Simulation summary

PBEsol run on Pt8GeSi7 (Pm), (010) in-plane biaxial strain of -0.75% finished: atomic volume = 15.0 Å3/atom
PBE run on SnTiCa2O6 (P4/mmm) finished: atomic volume = 12.7 Å3/atom
CHGNet 0.3.0+D3(BJ) (machine-learned potential) run on CuC5N3H4S (P2_1), pressure: 2 GPa finished: atomic volume = 9.6 Å3/atom [measured: CuC5N3H4S (P21) at ambient pressure: volume = 12.08 Å³/atom (293 K, diffraction)]
LDA run on zincblende gallium monoarsenide, (001) in-plane biaxial strain of -1% finished: atomic volume = 21.8 Å3/atom [measured: unstrained GaAs (F-43m): volume = 22.59 Å³/atom (diffraction)]
PBE run on SnPbSe2 (R-3m), pressure: 2 GPa finished: atomic volume = 28.2 Å3/atom
SevenNet-l3i5 (machine-learned potential) run on SnSi4Ge5 (Cm), under uniaxial strain of +4.5% in the [001] direction finished: atomic volume = 23.7 Å3/atom
MACE-MPA-0 (machine-learned potential) run on PbAl2BaO6 (R32) finished: atomic volume = 11.7 Å3/atom
revPBE+D3(BJ) run on Al2GaAs3 (P3m1) finished: atomic volume = 22.6 Å3/atom
rev-vdW-DF2 run on PdTaNb2Si4 (Pm) finished: atomic volume = 15.4 Å3/atom
PBE+D3(BJ) run on ZnPbTe2 (P-6m2), pressure: 1.5 GPa finished: atomic volume = 33.7 Å3/atom
PBEsol run on Mo2W3Ta (Cm), under uniaxial strain of -3% in the [010] direction finished: atomic volume = 15.7 Å3/atom
MACE-MPA-0 (machine-learned potential) run on Fe9PtNi2 (P4/mmm), at 5 GPa (remark: doubtful: it relaxed to a cell whose proportions differ from the given one's by over 8%) finished: atomic volume = 11.9 Å3/atom